When Sn substituting for Ga in chalcopyrite CuGaS2 (I-42d) (1 in 8) is calculated with DD-RSH-CAM (remark: doubtful), the computed max. energy gap near E$_{F}$ is 0.901 eV, the total magnetic moment per cell is 0.500 μ_B and the largest on-site spin moment is 0.114 μ_B. In the lab, undoped CuGaS2 (chalcopyrite, I-42d) shows a band gap of 2.4 eV.
When the point defect Mn$_\text{Sc}$ (site 2 of 5) in YSc$_{5}$InN$_{7}$ (R3m) (1 out of 15) is calculated with DFT (r2SCAN), the computed max. energy gap near E$_{F}$ is 0.276 eV and the computed electronic gap between occupied and empty levels is 0.225 eV.
We ran DFT (PBEsol) on Mn$_{2}$PAs (Pmn2$_{1}$) and found that its lattice parameter along the a axis is 3.221 Å, its b-axis lattice constant is 5.290 Å, its c lattice constant is 5.870 Å, its mass density is 7.164 g/cc, its average nearest-neighbor distance is 2.284 Å and its minimum nearest-neighbour distance is 2.238 Å.
We ran WC on a (11$\bar{2}$0)-oriented film of BaCu$_{2}$Al (about 13 Å thick, orientation given in the ordered crystal's axes, with lanthanum in place of the outermost barium) and found that its work function Φ is 3.54 eV.
When Mg$_{2}$PdAu$_{6}$ (010) (C2/m) (5.9 Å slab) is calculated with r²SCAN+SOC, the work function Φ is 4.59 eV.
We ran hybrid DFT (HSE06) on MnGe2 (Fmmm) and found that its total magnetic moment per atom is 0.87 μB per atom.
When a (110)-oriented film of Ti$_{5}$In$_{4}$ (approximately 7 Å thick, with Pb on the outermost In sites) is calculated with DFT (PBEsol), the DOS within ~0.2 eV of E$_{F}$ is 1.155 states/eV per atom.
We ran hybrid DFT (HSE06) on the (100) surface of RbHS (rubidium hydrosulfide) (Cmcm) (7.3 Å slab) and found that its electron affinity is 1.10 eV.
We ran DFT (LDA) on the (100) surface of PbSbO2I (Cmcm) (11.5 Å film) and found that its ionization potential (IP) is 6.34 eV.
When AcCuF$_{6}$ (R$\bar{3}$m) is calculated with DFT (r2SCAN) (remark: doubtful), the m$_{h}$* (harmonic average over directions) is 1.559 m_0.
When Sn substituting for In in InAl4P5 (I-4m2) (1 in 5) is calculated with DFT (PBEsol), the substitutional energy is 1.13 eV.
We ran rev-vdW-DF2 on Ba$_{2}$Ag$_{3}$GaAl$_{4}$ (P$\bar{4}$m2) and found that its heat of formation is -0.29 eV per atom.
We ran DFT (LDA) on BaSrSbI (11$\bar{2}$0) (R3m) (7.3 Å slab) and found that its electron affinity is 2.35 eV.
When the point defect In$_\text{Si}$ in CdSiAs$_{2}$ (cadmium silicon arsenide) (P$\bar{4}$m2) (1 out of 8) is calculated with DFT (r2SCAN), the lattice parameter along the a axis is 3.979 Å, the c lattice constant is 6.186 Å, the doped-site bond distance d$_{avg}$, averaged over the 4 nearest neighbours is 2.648 Å and the volumetric strain based on volume per atom is 1.932 %.
When AgCu$_{2}$Al (001) (Pmmn) (14.0 Å slab) is calculated with hybrid DFT (HSE06) (remark: doubtful), the work function Φ is 4.30 eV.
We ran DFT (PBEsol) on Pt$_{8}$ZnIn$_{5}$Ga$_{2}$ (Amm2) and found that its DOS within ~0.4 eV of E$_{F}$ is 0.339 states/eV per atom.
When SrBiO$_{2}$Br (010) (P2$_{1}$/m) (10.6 Å slab) is calculated with hybrid DFT (HSE06), the computed min. direct gap is 4.202 eV.
We ran hybrid DFT (HSE06) on the point defect As$_\text{Ge}$ (site 4 of 12) in Ge$_{3}$Si (R3m) (1 out of 36) and found that its computed electronic gap between occupied and empty levels is 0.000 eV.
When the point defect Au$_\text{i}^{×}$ in Sr$_{2}$Au$_{2}$Ge$_{3}$ (P2$_{1}$/m) (pure-element reservoirs, 28-atom supercell) is calculated with vdW-DF3-opt1 (remark: doubtful: it includes the strain energy of another functional's geometry), the defect formation enthalpy ΔH$_{f}$ is 0.70 eV.
When MoSi$_{2}$O$_{6}$ (001) (C2/c) (9.7 Å slab) is calculated with hybrid DFT (HSE06), the ionization potential (IP) is 7.96 eV.
We ran BEEF-vdW on Mo substituting for Ti in ZrTiTa2N4 (Pmm2) (1 in 4) and found that its DOS within ~0.4 eV of E$_{F}$ is 0.351 states/eV per atom.
We ran hybrid DFT (HSE06) on the (001) surface of Sr$_{2}$NF (strontium nitride fluoride) (Fd$\bar{3}$m) (10.6 Å slab) and found that its computed min. direct gap is 1.644 eV.
We ran PBEsol+U+SOC on a (10-10) film of GdPdSb (about 8 Å thick) and found that its work function Φ is 4.50 eV.
We ran DFT (r2SCAN) on ZrRuRhGa (110) (F$\bar{4}$3m) (4.4 Å slab) and found that its surface formation energy is 1.95 J m-2.
When SrCa5Zn6 (Cmmm) is calculated with PET-OMat-S (machine-learned potential), the softest optical mode frequency at q = 0 (negative if unstable) is 48.41 cm-1.
When PbSn$_{5}$Te$_{6}$ (010) (C2/m) (6.7 Å slab) is calculated with DFT (LDA), the work function Φ is 4.67 eV.
When the (010) surface of Y$_{2}$Se$_{3}$ (yttrium(III) selenide) (C2/c) (6.0 Å slab) is calculated with DFT (r2SCAN), the ionization potential (IP) is 5.46 eV.
When the point defect Sn$_\text{Mn}^{×}$ in MnCo$_{2}$Sn (P4/mmm) (pure-element reservoirs, 32-atom supercell) is calculated with DFT (PBEsol), the defect formation enthalpy ΔH$_{f}$ is 0.28 eV.
When Ag$_{2}$BiSbSe$_{4}$ (110) (Imma) (11.4 Å slab) is calculated with hybrid DFT (HSE06), the computed min. direct gap is 1.627 eV.
When ZrSHCl (R3m) is calculated with mBEEF, the conduction-band effective mass is 1.20 m_0.
We ran optB88-vdW on ZrTiI5Br (Cm) and found that its DOS within ~0.4 eV of E$_{F}$ is 0.498 states/eV per atom, its spin polarisation of the electronic states near the Fermi level is 51.14 % and its mixing enthalpy with respect to Amm2 Zr$_{2}$I$_{5}$Br and Amm2 Ti$_{2}$I$_{5}$Br is -8.495 meV per atom.
We ran DFT (r2SCAN) on the (11-20) surface of Y3AuZn2 (P-3m1) (5.0 Å film) and found that its DOS within ~0.2 eV of E$_{F}$ is 1.054 states/eV per atom.